formula & symmetry & system & experimental value & functional & remark & result \\
\hline
CuAgCrO4 & I-4, No. 82 & - & - & WC & - & computed minimum vertical band gap 0.535 eV \\
V2Ag5 & I4/mmm, No. 139 & - & - & MACE-MPA-0 (machine-learned potential) & doubtful: it relaxed to a cell whose proportions differ from the given one's by over 8% & average volume per atom 16.7 Å³ per atom \\
SrLa2Te2F4 & I4/mmm, No. 139 & +2% uniaxial strain along [001], other dimensions held & - & PBEsol+D3 & - & computed minimum vertical band gap 0.850 eV \\
NdTeF & P4/nmm, No. 129 & - & - & PBEsol & - & net spin moment 1.02 Bohr magnetons per atom \\
CaIn2BaCl6 & R3 & - & - & PET-OMAD-S (machine-learned potential) & - & average volume per atom 32.7 Å³ per atom \\
VW2Si6 & Immm & +1.6% uniaxial strain along [100] & - & r2SCAN & - & density of states N(E) averaged over approximately EF ± 0.2 eV 0.280 states/eV per atom; E_strain 2.823 meV/atom; longitudinal stress in uniaxial tension (+) or compression (−) 4.458 GPa \\
Ge3Sn4 & P-3m1, No. 164 & - & - & MACE-MPA-0 (machine-learned potential) & - & formation energy from the elements 0.15 eV/atom \\
Mn7Pd9 & I4/mmm & at 12 GPa & - & PBEsol+DMFT & not the ground state & largest paramagnetic-state d-shell local moment at long times 3.985 μ_B; highest instantaneous on-site magnetic moment of the d electrons 4.069 μ_B \\
Hf3Ir & Pm-3n, No. 223 & - & - & PBEsol & without LO-TO splitting & highest Γ-point phonon frequency 215 cm^-1 \\
Nb2AlGa & P2/c, No. 13 & - & - & OFR2 & - & density of states N(E) averaged over approximately EF ± 0.4 eV 0.365 states/eV per atom \\
Mo4Zr & I4/m, No. 87 & - & - & r2SCAN & - & density of states N(E) averaged over approximately EF ± 0.2 eV 0.529 states/eV per atom \\
zinc monoselenide & P4_2/mnm, No. 136 & - & ZnSe (F-43m): electron mass 0.13 m_e & PBEsol & - & CBM effective mass 0.11 m0 \\